DFT-HSE06 gives tetragonal Cs2N3I in P4/mbm a volume of 31.3 Å³/atom.
DFT-PBEsol gives monoclinic VMoSi4 in C2/m a bulk modulus of 202 GPa.
DFT-PBEsol gives tetragonal SrCu2Se2 in I4/mmm (remark: doubtful) a mean electronic relative permittivity of 11.62 and a long-wavelength refractive index (mean over directions) of 3.409.
DFT-r2SCAN predicts that orthorhombic Cs4Na2Li2Te3Se in Fmm2 has a mean electron mass of 0.27 m_e.
DFT-HSE06 gives trigonal Ta2Mo4C3N3 in P3m1 a theoretical band gap of 0.00 eV.
DFT-r2SCAN gives tetragonal NaIn3P2Te2 in P-4m2 (-3% biaxial strain parallel to (001)) a lowest optical phonon at the zone centre (negative if imaginary) of 21.05 cm⁻¹.
r2SCAN+SOC predicts that trigonal InGaAsBi in P3m1 has a theoretical band gap of 0.00 eV.
MACE-MPA-0 (machine-learned potential) predicts that RhPt2Si in C2/m has a shear modulus (Hill average) of 74.04 GPa, a Young's modulus (Hill average) of 199.2 GPa, a Poisson's ratio (Hill average) of 0.345, a longitudinal speed of sound in a polycrystal of 4.585 km/s, a transverse speed of sound in a polycrystal of 2.228 km/s and an elastic Debye temperature of 305.6 K.
DFT-r2SCAN predicts that orthorhombic Sb4GaP4As in Imm2 (using the In4GaP4As cell parameters) has a density of states within about 0.2 eV of the Fermi level of 0.446 states/eV per atom.
HSE06+D3(BJ) gives 2H-tantalum diselenide in P6_3/mmc a density of states within about 0.2 eV of the Fermi level of 0.647 states/eV per atom.
WC predicts that cubic boron arsenide in F-43m has a volume of 13.6 Å³/atom. In experiments on BAs (F-43m), the volume is 13.63 Å³/atom (diffraction).
MACE-MPA-0 (machine-learned potential) predicts that rhombohedral CaAl2B2O7 in R32 (pressure: 8 GPa) has a volume of 12.6 Å³/atom.
WC predicts that zinc-blende SiGe in F-43m (+1.5% uniaxial strain along [110]) (remark: without LO-TO splitting) has a top optical phonon of 409 cm-1. In experiments on Si0.5Ge0.5 (diamond-type random alloy, Fd-3m), the highest zone-centre phonon is 490 cm⁻¹ (film, 300 K, Raman scattering).
PET-OMAD-S (machine-learned potential) predicts that Na2PbSnCl6 in R3 (remark: without LO-TO splitting) has a top optical phonon of 222 cm-1.
DFT-PBEsol gives AuPdSb in F-43m (remark: without LO-TO splitting) a top optical phonon of 159 cm-1.
WC predicts that cubic HgNi in Pm-3m (using the AuNi cell parameters) has a net moment of 0.00 μB/atom.
DFT-r2SCAN predicts that tetragonal Zr2AuCd in P4mm has a resistivity from phonons at 300 K (in the basal plane) of 16.32 μΩ cm, a resistivity from phonons at 300 K (along c) of 58.24 μΩ cm, an electron-phonon coupling constant λ of 0.215 and an electrons' mean free path at 300 K of 11.46 nm.
DFT-PBEsol gives CdPt5As in P4/mmm an energy of formation of -0.24 eV/atom.
DFT-PBEsol predicts that tetragonal Ti2Ni in I4/mcm (using the Hf2Ni cell parameters) has a density of states within about 0.2 eV of the Fermi level of 1.991 states/eV per atom.
DFT-PBEsol predicts that cubic LiYPtPb in F-43m has a mean electron mass of 0.15 m_e.
WC gives tetragonal MgHfN2 in I4_1/amd a volume of 11.2 Å³/atom.
DFT-r2SCAN gives trigonal MoPt2Se4Te2 in P-3m1 a density of states within about 0.2 eV of the Fermi level of 0.310 states/eV per atom, a spin polarisation near the Fermi level of 60.85 % and a largest spin moment on one atom of 2.292 μB.
DFT-HSE06 gives rhombohedral InGa3Al4P8 in R3m a theoretical smallest direct gap of 2.282 eV and a hole mass (harmonic mean over directions) of 0.395 m_e.
DFT-r2SCAN predicts that tetragonal ZnTl2Cl2 in I4/mmm has a mean electron mass of 0.37 m_e.